Task: estimate the PET-OMat-S (machine-learned potential) result for NaMnO2 (C2/m) (in the NaNiO2 lattice).
Answer: bulk elastic modulus 143 GPa

Q: What does DFT-r2SCAN give for KBe2BO3F2 (R32) (under 5 GPa pressure)?
A: The hole effective mass (harmonic mean over directions) is 3.068 m_0.

Q: What does PW91 give for 3C-SiC (F-43m) (under 2.5 GPa pressure)?
A: The ⟨ε∞⟩ is 6.932, the long-wavelength index of refraction (isotropic average) is 2.633 and the optical birefringence (extraordinary minus ordinary) is 0.000.
Experimentally, SiC (3C, F-43m) at ambient pressure has an electronic permittivity of 6.52 (index squared extrapolated to zero photon energy, refractive index extrapolation). Experimentally, SiC (cubic, F-43m) at ambient pressure has a refractive index of 2.7104 (at 467 nm, 300 K, high purity, defect free). Experimentally, SiC (hexagonal (synthetic moissanite), P63mc) at ambient pressure has a size of the birefringence of 0.043 (single crystal, at 589 nm).

Q: What does PBE+D3(BJ) give for chalcopyrite CuInSe2 (I-42d) (+2% uniaxial strain along [001], other dimensions held)?
A: The strain energy Es is 2.314 meV per atom and the uniaxial tensile stress (negative in compression) is 1.476 GPa.

Task: estimate the DFT (LDA) result for Cs2TlNiF6 (Fm-3m).
Answer: E_form -2.4 eV atom⁻¹

Q: What does DFT-PBEsol give for PbZnSe2 (R-3m)?
A: The E_form is -0.4 eV atom⁻¹.

Q: What does PBE+D3(BJ) give for Al2NP (Pmn2_1)?
A: The Voigt–Reuss–Hill shear modulus is 59.44 GPa and the Hill Young's modulus EH is 152.6 GPa.

Q: What does PET-OMat-S (machine-learned potential) give for Hf4VN3 (P63/mmc)?
A: The E_form is -1.3 eV atom⁻¹.

Task: estimate the DFT-PBE result for AgMoO3 (Pm-3m).
Answer: average volume per atom 12 A^3/atom

Q: What does WC give for ordered In0.5Sc0.5N (P3m1) (remark: without LO-TO splitting)?
A: The highest Γ-point phonon frequency is 562 cm⁻¹.

Q: What does PBE+U give for K2NiO2 (I4/mmm) (-2% isotropic strain within the (001) plane)?
A: The max. atomic spin moment ms is 1.593 Bohr magnetons.

Task: estimate the PBE+D3(BJ) result for In2GaP2As (Imm2).
Answer: calculated band-gap energy 0.7 eV

Q: What does DFT-PBE give for Ta2Nb2VMoN6 (P-6) (+1% uniaxial strain parallel to [0001])?
A: The calculated band-gap energy is 0.0 eV.

Q: What does MACE-MPA-0 (machine-learned potential) give for Ni2CuSn (P3m1)?
A: The average volume per atom is 13 A^3/atom.
As measured, Ni2CuSn (Fm-3m) has a volume of 13.05 Å³/atom (diffraction).

Task: estimate the MACE-MPA-0 (machine-learned potential) result for In3Al3B2N8 (P3m1).
Answer: E_form -0.4 eV atom⁻¹

Q: What does DFT-PBEsol give for ordered Hf0.25Ti0.75O2 (Cm) (+3.6% isotropic strain within the (001) plane)?
A: The calculated band-gap energy is 2.0 eV.